DFT results

| compound | space group | system | theory | result | measured |
|---|---|---|---|---|---|
| monoclinic Li2MnScSe4 | P2/m, #10 | - | DFT-PBEsol | E_form -1.14 eV atom⁻¹ | - |
| triclinic C17H13F3O5S | P-1, #2 | under an applied pressure of 2 GPa | TASK | hole eff. mass (directional harmonic avg.) 1.923 m0 | - |
| β1-potassium hexafluorouranate(IV) | - | - | HISS | V/N 15.5 A^3/atom | volume = 15.49 Å³/atom (diffraction) |
| tetragonal Al5Ni2Ti | I4/mmm, #139 | - | WC | theoretical VBM–CBM gap 0.00 eV | - |
| orthorhombic Te4TiW | Cmm2, #35 | - | rev-vdW-DF2 | density of states within about 0.2 eV of the Fermi energy 0.681 states/eV per atom | - |
| tetragonal Au2Lu3Pt | P4/mmm, #123 | - | DFT (r2SCAN) | density of states within about 0.2 eV of the Fermi energy 0.512 states/eV per atom | - |
| triclinic HInSe | P-1, #2 | - | rev-vdW-DF2 | E_form -0.30 eV atom⁻¹ | - |
| ZnHg5S2Te4 | P3m1 | on the lattice of CdHg5S2Te4 | PET-OMat-S (machine-learned potential) | B0 32 GPa | - |